Simulation summary

| Compound | Space group | Case | expt. | Theory | Remark | Result |
|---|---|---|---|---|---|---|
| zinc molybdenum oxide (ZnMoO4) | #14 | -1.5% (001) biaxial strain | unstrained ZnMoO4 (wolframite, P2/c): band gap 3.22 eV | HSE06 | - | computed band gap 5.81 eV |
| VCuNi intermetallic | #187 | at the lattice parameters of VPtNi | - | LDA | doubtful | net moment 0.00 μB/atom |
| Br1 F2 Li1 | #194 | - | - | rMGGAC | - | computed smallest direct gap 1.729 eV |
| Ge1 O4 Zr1 | #141 | +1% (001) biaxial strain | unstrained Ge1 O4 Zr1 (I41/a): volume 10.41 Å³/atom (diffraction) | r²SCAN | - | volume 11.9 Å³/atom |
| ScTaGa intermetallic | #129 | - | - | TM | doubtful | density of states within about 0.2 eV of the Fermi level 0.576 states/eV per atom |
| Al1 As4 Ga4 P1 | #160 | -2.25% (0001) biaxial strain | - | PET-OMat-S+D3(BJ) (machine-learned potential) | without LO-TO splitting | top optical phonon 445 cm-1 |
| Ag2 As2 Ge1 Sn1 | #1 | at the lattice parameters of Au2SnGeAs2 | - | PBEsol | - | density of states within about 0.2 eV of the Fermi level 0.176 states/eV per atom |
| La2AgCu | Amm2 | - | - | LDA | - | volume 24.6 Å³/atom |
| cadmium iridium fluoride (CdIrF6) | #148 | - | - | LDA | - | density of states within about 0.2 eV of the Fermi level 0.873 states/eV per atom; spin polarisation near the Fermi level -92.15 %; largest spin moment on one atom 0.664 μB |
| strontium gallium oxide (SrGa4O7) | #15 | +1.5% axial strain along [010] at fixed cross-section | - | r²SCAN | - | lowest optical phonon at the zone centre (negative if imaginary) 76.23 cm⁻¹; mean electronic relative permittivity 3.109; long-wavelength refractive index (mean over directions) 1.763 |
| As1 Mg1 P1 Pb1 | #24 | - | - | LDA | - | hole mass (harmonic mean over directions) 0.096 m_e |
| MgIn2HfO6 | R3 | -4.5% uniaxial strain along [11-20] | - | r²SCAN | - | volume 11.9 Å³/atom |
| chalcopyrite CuInSe2 | #122 | - | band gap 1.01 eV (tetragonal, direct) | HSE06 | - | computed band gap 0.85 eV |
| As1 Ga2 In1 S3 | #8 | - | - | LDA | - | mean electron mass 0.12 m_e |
| titanium nitride (TiN) | #194 | NiAs-type starting geometry | TiN (Fm-3m): volume 9.49 Å³/atom (diffraction) | SCAN | - | volume 9.8 Å³/atom |
| chalcopyrite CdGeP2 | - | -0.5% (001) biaxial strain | - | PET-OMat-S (machine-learned potential) | - | energy relative to the unstrained cell 0.304 meV/atom; mean in-plane stress, positive in tension -0.444 GPa |
| lanthanum lutetium oxide (La3LuO6) | #156 | - | - | DSH+SOC | - | computed smallest direct gap 6.583 eV |
| Cd2Mg2STe2Se | Amm2 | - | - | r²SCAN | - | density 4.448 g/cm³; mean distance to the nearest neighbour 2.613 Å; lattice constant a 4.398 Å; lattice constant b 8.830 Å; lattice constant c 12.30 Å; mean distance from Se to its 4 nearest neighbours 2.635 Å |
| zinc telluride (ZnTe) | #181 | +1.2% (11-20) biaxial strain | - | WC | - | lowest optical phonon at the zone centre (negative if imaginary) 33.18 cm⁻¹ |
| Bi2ScO4F | C2/m | - | - | HSE06 | - | computed smallest direct gap 4.006 eV |
| Ge1 Hg1 Li2 Te4 | #121 | - | - | SevenNet-0 (machine-learned potential) | - | energy of formation -0.46 eV/atom |
| Li2 Sc2 Se3 Te1 | #5 | - | - | PBEsol | - | energy of formation -1.28 eV/atom |
| Au2 Cu1 Si1 Te4 | #82 | - | - | PBEsol | - | volume 27.5 Å³/atom |
| barium cadmium hydride (Ba2CdH6) | #225 | - | - | LDA | - | static permittivity 19.8 |
| LaAu2Zn3 | P6/mmm | on the lattice of LaRh2Zn3 | - | r2SCAN+SOC | - | density of states within about 0.2 eV of the Fermi level 0.532 states/eV per atom |
| S4 Te1 Zn5 | #156 | ε_[1-100] = -3%, uniaxial | - | r²SCAN | - | volume 21.0 Å³/atom |
| Cd1 Cu2 Ge1 Se3 Te1 | #8 | - | - | PET-OMat-S (machine-learned potential) | - | lowest optical phonon at the zone centre (negative if imaginary) 41.85 cm⁻¹ |
| Ge1 Si7 | #25 | - | - | GFN1-xTB (tight binding) | - | volume 22.3 Å³/atom |
| RuRh2Al4 | Cmmm | - | - | PET-OMat-S (machine-learned potential) | - | energy of formation -0.78 eV/atom |
| As6 Be1 Ge3 Zn2 | #5 | - | - | r²SCAN | - | density of states within about 0.4 eV of the Fermi level 0.044 states/eV per atom |
| Sc6Os3RuAu2 intermetallic | #107 | - | - | r2SCAN+SOC | - | density of states within about 0.4 eV of the Fermi level 0.412 states/eV per atom; energy of mixing from Sc3Ru2Au and Sc3Os2Au in the P4/mmm structure -1.663 meV/atom |
| As2 Ge1 Sn1 Te4 Ti4 | #121 | - | - | r2SCAN+D3(BJ) | - | density of states within about 0.4 eV of the Fermi level 0.492 states/eV per atom; highest zone-centre vibration of the computed cell 272.9 cm⁻¹ |